Calculated properties

Task: estimate the PBEsol result for PdPtGe2 (Pmn21).
Answer: D(E) averaged from about 0.2 eV below to about 0.2 eV above EF 0.282 states/eV per atom

Task: estimate the PBEsol result for MgY4ScOs2 (R-3m) (at 3 GPa).
Answer: D(E) averaged from about 0.2 eV below to about 0.2 eV above EF 0.817 states/eV per atom

Q: What does PBEsol give for Ba2 O6 Pr1 Sb1 (Fm-3m) ((110)-plane biaxial strain: +0.8%) (remark: doubtful: the average over energy may be far from the value at the Fermi level itself, and can even change the other way)?
A: The D(E) averaged from about 0.2 eV below to about 0.2 eV above EF is 0.574 states/eV per atom.

Task: estimate the rSCAN result for FeB-type YNi (Pnma) (+0.8% biaxial strain in the (001) plane).
Answer: D(E) averaged from about 0.2 eV below to about 0.2 eV above EF 0.702 states/eV per atom

Task: estimate the RPBE+SOC result for Ge1 Si3 Ti3 W1 (Pm) ((001)-plane biaxial strain: -1.2%).
Answer: D(E) averaged from about 0.2 eV below to about 0.2 eV above EF 0.485 states/eV per atom

Task: estimate the r2SCAN result for O3 Pb1 Ta1 (Pm-3m) (at a pressure of 20 GPa).
Answer: D(E) averaged from about 0.2 eV below to about 0.2 eV above EF 0.388 states/eV per atom

Task: estimate the LDA result for Co1 Ni1 O2 (R-3m) (+1.5% uniaxial strain parallel to [0001]).
Answer: D(E) averaged from about 0.2 eV below to about 0.2 eV above EF 0.605 states/eV per atom, average band velocity magnitude at EF 1.553 10⁵ m/s, DOS spin polarization near EF -87.94 % and largest local magnetic moment (spin contribution) 2.216 μB

Q: What does PBEsol give for Ag1 Hf1 Ti1 (I4mm)?
A: The D(E) averaged from about 0.2 eV below to about 0.2 eV above EF is 0.504 states/eV per atom and the average band velocity magnitude at EF is 4.028 10⁵ m/s.

Task: estimate the optB88-vdW result for Co1 H3 Si1 (Cmcm) (at a pressure of 4 GPa).
Answer: D(E) averaged from about 0.2 eV below to about 0.2 eV above EF 0.118 states/eV per atom

Q: What does PBEsol give for Ge5 Si4 Ta1 (Cm)?
A: The D(E) averaged from about 0.2 eV below to about 0.2 eV above EF is 0.433 states/eV per atom.

Task: estimate the r2SCAN result for Au1 Hf2 (I4/mmm).
Answer: D(E) averaged from about 0.2 eV below to about 0.2 eV above EF 0.314 states/eV per atom and average band velocity magnitude at EF 5.492 10⁵ m/s

Task: estimate the r2SCAN result for Er1 Ga3 (Pm-3m).
Answer: D(E) averaged from about 0.2 eV below to about 0.2 eV above EF 1.992 states/eV per atom, average band velocity magnitude at EF 1.709 10⁵ m/s, DOS spin polarization near EF -81.67 % and largest local magnetic moment (spin contribution) 2.681 μB

Task: estimate the LDA result for Au4 Ge3 Si3 (P-6m2) (at the lattice parameters of Pt4Ge3Si3).
Answer: D(E) averaged from about 0.2 eV below to about 0.2 eV above EF 0.370 states/eV per atom

Task: estimate the PBE+D3(BJ) result for IrPtS2Te2 (Cm) (+1.5% biaxial strain in the (001) plane, other dimensions held).
Answer: D(E) averaged from about 0.2 eV below to about 0.2 eV above EF 0.294 states/eV per atom, total energy per atom referenced to zero strain 4.948 meV per atom and half-trace of the in-plane stress tensor (compression negative) 2.582 GPa

Task: estimate the PBEsol result for Ge1 Hf1 Si1 Ta1 (Pmm2).
Answer: D(E) averaged from about 0.2 eV below to about 0.2 eV above EF 0.473 states/eV per atom

In experiments on unstrained MnTe (NiAs type, P63/mmc), the ordered moment is 5 μB (for Mn).
Q: What does WC give for NiAs-type manganese telluride ((0001)-plane biaxial strain: +1.6%)?
A: The D(E) averaged from about 0.2 eV below to about 0.2 eV above EF is 0.153 states/eV per atom, the average band velocity magnitude at EF is 2.558 10⁵ m/s and the largest local magnetic moment (spin contribution) is 4.097 μB.

Task: estimate the PBE result for LiNbBr3 (P63/mmc) (remark: doubtful).
Answer: D(E) averaged from about 0.2 eV below to about 0.2 eV above EF 0.485 states/eV per atom

Q: What does LDA give for N2 Ta1 V1 (P-6m2)?
A: The D(E) averaged from about 0.2 eV below to about 0.2 eV above EF is 0.108 states/eV per atom.

Q: What does LDA give for NaSb2 (C2/m)?
A: The D(E) averaged from about 0.2 eV below to about 0.2 eV above EF is 0.195 states/eV per atom.

Q: What does vdW-DF-C09 give for Mo1 N2 Ta1 (P3m1)?
A: The D(E) averaged from about 0.2 eV below to about 0.2 eV above EF is 0.595 states/eV per atom.

Q: What does PBE give for Ba2 Nb1 O6 Zr1 (P4/mmm) (-4.5% uniaxial strain parallel to [001])?
A: The D(E) averaged from about 0.2 eV below to about 0.2 eV above EF is 0.208 states/eV per atom, the total energy per atom referenced to zero strain is 27.61 meV per atom and the uniaxial tensile stress (negative in compression) is -14.15 GPa.

Task: estimate the PBEsol result for Cu2 Ir1 N6 Re1 (R-3) (at a pressure of 8 GPa).
Answer: D(E) averaged from about 0.2 eV below to about 0.2 eV above EF 0.572 states/eV per atom

In experiments on Al1 Co2 Ta1 (Fm-3m), the ordered moment is 0.75 μB (for Co).
Task: estimate the LDA result for Al1 Co2 Ta1 (P4/mmm).
Answer: D(E) averaged from about 0.2 eV below to about 0.2 eV above EF 1.062 states/eV per atom, average band velocity magnitude at EF 2.676 10⁵ m/s and largest local magnetic moment (spin contribution) 0.000 μB

Task: estimate the r2SCAN result for C1 Pb1 Pt1 Sn1 (P3m1) (at a pressure of 12 GPa).
Answer: D(E) averaged from about 0.2 eV below to about 0.2 eV above EF 0.400 states/eV per atom

Task: estimate the PBEsol result for Hf1 N2 Ti1 (P4/mmm) ((100)-plane biaxial strain: -1%).
Answer: D(E) averaged from about 0.2 eV below to about 0.2 eV above EF 0.383 states/eV per atom, average band velocity magnitude at EF 7.806 10⁵ m/s, total energy per atom referenced to zero strain 4.069 meV per atom and half-trace of the in-plane stress tensor (compression negative) -6.245 GPa

Task: estimate the PBE result for Al4 Ni1 Rh1 Ru2 (R-3m) (-3% uniaxial strain parallel to [0001]).
Answer: D(E) averaged from about 0.2 eV below to about 0.2 eV above EF 0.190 states/eV per atom, total energy per atom referenced to zero strain 12.15 meV per atom and uniaxial tensile stress (negative in compression) -10.35 GPa

Q: What does PBEsol give for C2 Ge2 Si3 Sn1 (Cm) (+2% axial strain along [001] at fixed cross-section)?
A: The D(E) averaged from about 0.2 eV below to about 0.2 eV above EF is 0.118 states/eV per atom, the total energy per atom referenced to zero strain is 4.245 meV per atom and the uniaxial tensile stress (negative in compression) is 4.127 GPa.

Q: What does LDA give for Al3 Cu2 (P-3m1)?
A: The D(E) averaged from about 0.2 eV below to about 0.2 eV above EF is 0.247 states/eV per atom.

Q: What does PBEsol give for Co1 Cu1 V1 Y1 (Amm2)?
A: The D(E) averaged from about 0.2 eV below to about 0.2 eV above EF is 0.748 states/eV per atom and the average band velocity magnitude at EF is 1.799 10⁵ m/s.

Task: estimate the r2SCAN result for Si4 Ti3 W1 (Pmm2) (-1.5% axial strain along [001] at fixed cross-section) (remark: doubtful: the average over energy may be far from the value at the Fermi level itself, and can even change the other way).
Answer: D(E) averaged from about 0.2 eV below to about 0.2 eV above EF 0.422 states/eV per atom

Q: What does PBE give for Ba1 Cd4 Sb4 Sr1 (P2/m) (at the lattice parameters of BaCaCd4Sb4)?
A: The D(E) averaged from about 0.2 eV below to about 0.2 eV above EF is 0.031 states/eV per atom.

Task: estimate the PBEsol result for Ag2 In2 Sn1 (Cm) (+2% (100) biaxial strain, out-of-plane dimension fixed).
Answer: D(E) averaged from about 0.2 eV below to about 0.2 eV above EF 0.388 states/eV per atom, total energy per atom referenced to zero strain 7.493 meV per atom and half-trace of the in-plane stress tensor (compression negative) 2.597 GPa